Simulation summary

Zr<sub>3</sub>Ru<sub>3</sub>V<sub>2</sub>Si (zirconium ruthenium vanadium silicide) (P-6); GGA-PBE; ΔH<sub>f</sub> -0.40 eV/atom
YSc<sub>3</sub>In<sub>2</sub>P<sub>3</sub>N<sub>3</sub> (C2/m); GGA-PBEsol; ΔH<sub>f</sub> -0.86 eV/atom
olivine LiFeAsO4 (Pnma); r²SCAN (remark: not the ground state); ΔH<sub>f</sub> -1.65 eV/atom
ordered Al<sub>0.75</sub>Ga<sub>0.25</sub>P (P6<sub>3</sub>mc); GGA-PBE; ΔH<sub>f</sub> -0.57 eV/atom
ordered Zr<sub>0.5</sub>Ti<sub>0.5</sub>Si (Pmn2<sub>1</sub>); GGA-PBEsol (remark: doubtful: it includes the strain energy of another functional's geometry); ΔH<sub>f</sub> -0.92 eV/atom
Ta<sub>3</sub>Hf<sub>2</sub>C<sub>5</sub> (tantalum hafnium carbide) (Cm); LAK (remark: doubtful: it includes the strain energy of another functional's geometry); ΔH<sub>f</sub> -0.20 eV/atom
intermetallic TaMo (Cmmm); GGA-PBE; ΔH<sub>f</sub> -0.10 eV/atom
ordered Hf<sub>0.25</sub>Zr<sub>0.75</sub>Se<sub>1.75</sub>S<sub>0.25</sub> (C2); PET-OMAD-S (machine-learned potential); ΔH<sub>f</sub> -1.24 eV/atom
YAl<sub>3</sub>P<sub>4</sub> (yttrium aluminum phosphide) (Cm); GGA-PBE; ΔH<sub>f</sub> -0.66 eV/atom
ordered MgSn<sub>2.5</sub>Ge<sub>0.5</sub>O<sub>4</sub> (Pm); WC; ΔH<sub>f</sub> -1.59 eV/atom
InTe (indium telluride) (I4/mcm); GGA-PBE; ΔH<sub>f</sub> -0.29 eV/atom [measured: formation enthalpy = -71.2 kJ/mol (298.15 K, direct synthesis in a calorimetric bomb)]
ordered In<sub>0.625</sub>Al<sub>0.375</sub>As<sub>0.125</sub>P<sub>0.125</sub>Sb<sub>0.75</sub> (Pm); optB88-vdW (remark: doubtful: it includes the strain energy of another functional's geometry); ΔH<sub>f</sub> -0.16 eV/atom